Mn2P2O7 (space group P21/c), -0.8% biaxial strain in the (001) plane / HSE06 (remark: not the ground state) / largest on-site spin moment 4.603 μ_B
BaMnSb2 (space group I4/mmm, #139), at p = 0.5 GPa / r²SCAN+rVV10 / largest on-site spin moment 4.093 μ_B [observed: BaMnSb2 (I4/mmm): ordered moment 3.95 μB (for Mn, at 4 K, by neutron diffraction, on a single crystal)]
AgCdCrF6 (space group P-31c, #163) / r2SCAN / largest on-site spin moment 2.870 μ_B
FeOCl (space group P2/c, #13), -1% uniaxial deformation along [100] / HSE03 / largest on-site spin moment 3.881 μ_B
K5NiAs2 (space group P63/mmc) / PBE / largest on-site spin moment 0.630 μ_B
CrTa2VO8 (space group Cmmm) / r2SCAN / largest on-site spin moment 2.890 μ_B
TiVNi2Al (space group P4_2/mnm, #136) / PBE / largest on-site spin moment 0.000 μ_B
CaMnO3 (space group Pm-3m) / PBE / largest on-site spin moment 2.636 μ_B [observed: CaMnO3 (perovskite, Pnma): ordered moment 2.6 μB (for Mn, neutron diffraction)]
Au2VO3 (space group C2/c, #15) / PBE+U / largest on-site spin moment 0.530 μ_B
MgCd2CoO4 (space group P3m1, #156) / PBEsol+U (remark: not the ground state) / largest on-site spin moment 2.661 μ_B
NaFeAs (space group P4/nmm), -3% biaxial strain in the (001) plane, other dimensions held / PBE / largest on-site spin moment 1.536 μ_B / ΔE vs. the undeformed cell 13.21 meV/atom / direction-averaged in-plane stress σip (positive for tension) -4.100 GPa [observed: unstrained NaFeAs (P4/nmm): ordered moment 0.17 μB (for Fe)]
IrMn (space group P4/mmm, #123), +3% uniaxial deformation along [110], cell otherwise fixed / PBE (remark: doubtful) / largest on-site spin moment 1.343 μ_B
La2MnSi2 (space group Pbam, #55) / PBE / largest on-site spin moment 3.600 μ_B
InSbNi2O6 (space group R3, #146) / mBJ / largest on-site spin moment 1.763 μ_B [observed: ordered moment 1.89 μB (trigonal corundum-related Ni3TeO6 type, for Ni, 1.7 K, neutron powder diffraction)]
KLaCrO3 (space group C2), +0.8% biaxial strain in the (001) plane / PBEsol / largest on-site spin moment 2.467 μ_B / ΔE vs. the undeformed cell 1.190 meV/atom / direction-averaged in-plane stress σip (positive for tension) 1.652 GPa
K2CoPtF6 (space group P4/mmm, #123) / r2SCAN / largest on-site spin moment 2.710 μ_B
InVNbO6 (space group P4_2nm, #102) / r2SCAN / largest on-site spin moment 1.010 μ_B
Na5MnO5 (space group C2/c), spins alternating (001) planes / PBE+U / largest on-site spin moment 2.307 μ_B / energy relative to the FM-initialized state 2.49 meV per Mn atom
Mn2SeTe (space group P2/m, #10), +3% uniaxial deformation along [001] / HSE06 / largest on-site spin moment 4.495 μ_B
MnCu2S3O9 (space group P-1) / r2SCAN / largest on-site spin moment 4.500 μ_B
Ruddlesden-Popper Sr3Fe2O6 / PBE / largest on-site spin moment 3.485 μ_B
Fe2Se3O9 (space group P63/m), +1.5% uniaxial strain along [0001] / r2SCAN (remark: not the ground state) / largest on-site spin moment 4.118 μ_B / ΔE vs. the undeformed cell 0.918 meV/atom / longitudinal stress in uniaxial tension (+) or compression (−) 1.669 GPa
NiZr2O5 (space group Cmcm, #63) / PBE+U / largest on-site spin moment 1.800 μ_B
Co2HfO4 (space group P4_1, #76) / PBE+U / largest on-site spin moment 2.710 μ_B